{"compound": "FeNi2C", "space_group": "Cc", "method": "DFT (PBEsol)", "volume per atom [A^3/atom]": 10}
{"compound": "Th", "space_group": "Fm-3m", "observed": "volume 32.86 Å³/atom (diffraction)", "method": "DFT-LDA", "volume per atom [A^3/atom]": 30}
{"compound": "ordered Cd0.5Hg0.5Se", "space_group": "#115", "method": "DFT (PBE)", "volume per atom [A^3/atom]": 30}
{"compound": "In2GaTe2S2", "space_group": "#6", "method": "PET-OMat-S (machine-learned potential)", "volume per atom [A^3/atom]": 30}